DFT results

At the hybrid DFT (HSE06) level, YNiC2 in Amm2 shows a mean density of states in a window of roughly ±0.2 eV centred on E$_F$ of 0.182 states/eV per atom and a Fermi-surface average of v$_F$ of 5.711 10⁵ m/s.
At the hybrid DFT (HSE06) level, Ba$_2$SrS$_3$ in P$\bar{3}$m1 shows a calculated E$_g$^dir of 3.435 eV.
According to hybrid DFT (HSE06), CuAu-ordered CuInS2 in P-4m2 (+0.5% biaxial strain in the (001) plane) (remark: without LO-TO splitting) has a highest optical phonon frequency at Γ of 306 cm^-1. Experiment gives unstrained CuInS2 (I-42d) a highest zone-centre phonon of 328 cm⁻¹ (infrared spectroscopy).
At the hybrid DFT (HSE06) level, Sc$_6$Sn$_2$SiTe$_3$ in C2/m (under 2 GPa pressure) shows a V/N of 24.1 Å^3/atom.
At the rVV10 level, VMo$_3$S$_2$Se$_6$ in P3m1 shows a mean density of states in a window of roughly ±0.4 eV centred on E$_F$ of 0.142 states/eV per atom, a near-E$_F$ spin polarization of -25.41 %, a G$_{VRH}$ of 29.43 GPa, an E$_{VRH}$ of 73.84 GPa, a single-crystal elastic constant C11 of 163.0 GPa and a single-crystal elastic constant C12 of 45.37 GPa.
According to DFT-PBEsol, chalcopyrite ZnSiSb$_2$ has a directional harmonic mean hole mass ⟨1/m$_h$*⟩⁻¹ of 0.088 mₑ, a G$_{VRH}$ of 32.12 GPa, an E$_{VRH}$ of 81.06 GPa, a single-crystal elastic constant C11 of 86.61 GPa, a single-crystal elastic constant C12 of 41.35 GPa and a single-crystal elastic constant C13 of 42.26 GPa.
At the HSE12s level, cuprite cuprous oxide (+0.75% strain applied along the [111] axis) shows a calculated band gap of 2.29 eV. Experimentally, unstrained Cu2O (cubic, Pn-3m) has a band gap of 2.17 eV (298 K).
At the r2SCAN0 level, CsYIn$_2$I$_4$Br$_2$ in P1 (remark: doubtful: it includes the strain energy of another functional's geometry) shows an energy relative to the composition-weighted average of CsYIn$_2$Br$_6$ and CsYIn$_2$I$_6$ in their R3 forms of -3.014 meV per atom.
At the PET-OMAD-S (machine-learned potential) level, Pb4HgSTe4 in R3m shows a V/N of 40.2 Å^3/atom.
At the HISS level, Ba$_4$FeCoO$_6$ in C2/m shows a v$_L$ (polycrystal) of 4.990 km/s, a polycrystalline transverse sound velocity of 2.653 km/s and a Debye temperature from elastic constants of 343.7 K.
According to hybrid DFT (HSE06), Ta$_5$W in P$\bar{3}$m1 (under 8 GPa pressure) has a lowest zone-centre optic mode frequency (negative when imaginary) of 112.0 cm^-1.
According to DFT-PBEsol, Sc3O4Br in P4/mmm (remark: doubtful: the cell is unstable against strain in DFT) has a single-crystal elastic constant C11 of 228.2 GPa, a single-crystal elastic constant C12 of 92.61 GPa, a single-crystal elastic constant C13 of 19.24 GPa, a single-crystal elastic constant C33 of 108.3 GPa and a single-crystal elastic constant C44 of -13.52 GPa.
At the hybrid DFT (HSE06) level, BaCu2Al in R-3m (+2.25% uniaxial strain along [0001]) shows a V/N of 24.0 Å^3/atom.
At the DFT (r2SCAN) level, AgSbS in Pnma shows a lattice parameter a of 12.46 Å, a lattice parameter b of 4.233 Å, a length of lattice vector c of 6.167 Å, a density ρ of 5.346 g cm⁻³ and a mean NN distance of 2.473 Å.
According to WC, RuCu8 in I4/mmm (at 12 GPa) has a mean density of states in a window of roughly ±0.2 eV centred on E$_F$ of 0.642 states/eV per atom.
According to HSE03, HfMo$_2$N in Cmmm (constrained to the HfTi$_2$N lattice) has a mean density of states in a window of roughly ±0.2 eV centred on E$_F$ of 0.671 states/eV per atom and a Fermi-surface average of v$_F$ of 3.628 10⁵ m/s.